formula  symmetry  case  theory  remark  result  experiment
SrSnSe2  Cm, no. 8  -  PBEsol  -  computed lowest direct bandgap 0.258 eV  -
CO2  P4_2/mnm, no. 136  under 3 GPa pressure  LC-ωPBE  -  computed lowest direct bandgap 15.06 eV  -
CdZn6Se7  R3m, no. 160  (0001) in-plane biaxial strain of +0.75%  PBEsol  -  computed lowest direct bandgap 0.846 eV  -
β-Sb2O3  -  -  PBEsol  -  computed lowest direct bandgap 1.839 eV  band gap = 3.32 eV (powder, UV-Vis diffuse reflectance)
RhSnTe  P2_1/c, no. 14  (010) in-plane biaxial strain of -3%  OFR2  doubtful: the gap is so narrow that the bands may be crossed or inverted  computed lowest direct bandgap 0.404 eV  -
stannite Cu2CdSnS4  I-42m, no. 121  uniaxial [110] strain of -1%  HSE06  -  computed lowest direct bandgap 1.261 eV; elastic strain energy 0.567 meV per atom; σ_uniaxial (tensile > 0) -0.788 GPa  unstrained Cu2CdSnS4 (I-42m): band gap = 1.38 eV
ZrPt2SSe5  P3m1, no. 156  -  r2SCAN+D3(BJ)  doubtful: the gap is so narrow that the bands may be crossed or inverted  computed lowest direct bandgap 0.922 eV  -
ZrP2O6H2  P-3m1, no. 164  (0001) in-plane biaxial strain of +0.8%  HSE06+D3  -  computed lowest direct bandgap 6.049 eV; elastic strain energy 0.996 meV per atom; mean in-plane normal stress in the tension-positive convention 1.710 GPa  -
SrTaH7  P2_1/m, no. 11  -  TASK  -  computed lowest direct bandgap 2.773 eV  -
LiLu2NbO6  P2_1/c, no. 14  (010) in-plane biaxial strain of +1.6%, no out-of-plane cell relaxation  r2SCAN+SOC  -  computed lowest direct bandgap 3.950 eV  -
magnesite (MgCO3)  R-3c, no. 167  -  PBE0@PBE  -  computed lowest direct bandgap 8.464 eV  -
CH3SnNO  Pnma, no. 62  -  r2SCANh+SOC  -  computed lowest direct bandgap 5.969 eV  -
CuAlSe2  Pmn2_1, no. 31  -  r²SCAN  -  computed lowest direct bandgap 0.302 eV  CuAlSe2 (chalcopyrite, I-42d): band gap = 2.65 eV (110 K)
NaBaAgHfS4  P-42c, no. 112  -  HSE06  -  computed lowest direct bandgap 2.684 eV; median of the optical transition energies 6.905 eV  -
KSbN2  Fd-3m, no. 227  -  HSE06  -  computed lowest direct bandgap 1.483 eV; median of the optical transition energies 6.859 eV  -
KLiZn3O4  Cm, no. 8  (001) in-plane biaxial strain of +0.5%  PBEsol  -  computed lowest direct bandgap 1.581 eV  -
Ca2ZrPdO6  Fm-3m, no. 225  cell parameters taken from Ba2ZrPdO6  CAM-B3LYP  -  computed lowest direct bandgap 5.972 eV  -
Ga2Te5  I4/m  +3% uniaxial strain along [100], other dimensions held  r²SCAN  -  computed lowest direct bandgap 1.402 eV  Ga2Te5 (I4/m): smallest direct gap = 1.36 eV (film, optical absorption corrected for scattering)
Cs2YScSe4  P-3m1  on the lattice of Cs2YScS4  HSE06  -  computed lowest direct bandgap 3.150 eV; Voigt–Reuss–Hill shear modulus 31.15 GPa; VRH Young's modulus 80.33 GPa; C11 92.61 GPa; C12 43.19 GPa; C13 46.30 GPa  -
Si2CN4  Aea2, no. 41  under uniaxial strain of +1% in the [010] direction, other dimensions fixed  HSE06  -  computed lowest direct bandgap 5.847 eV; elastic strain energy 1.985 meV per atom; σ_uniaxial (tensile > 0) 4.820 GPa  -
FeSi-type RuSi  -  under uniaxial strain of +2.4% in the [110] direction, other dimensions fixed  r²SCAN  -  computed lowest direct bandgap 0.371 eV  unstrained RuSi (P213): band gap = 0.31 eV (activated resistivity)
Be3Zn4S5Se2  R3m  +6.75% shear strain between [1-100] and [0001]  HSE06  -  computed lowest direct bandgap 3.709 eV; elastic strain energy 9.232 meV per atom; σ_shear 2.397 GPa  -
SrCaNI  R3m, no. 160  -  PBEsol  -  computed lowest direct bandgap 2.084 eV  -
36H-SiC  P3m1, no. 156  (0001) in-plane biaxial strain of +1%, no out-of-plane cell relaxation  PBEsol  -  computed lowest direct bandgap 2.828 eV  unstrained SiC (3C, F-43m): smallest direct gap = 6.0 eV (298 K)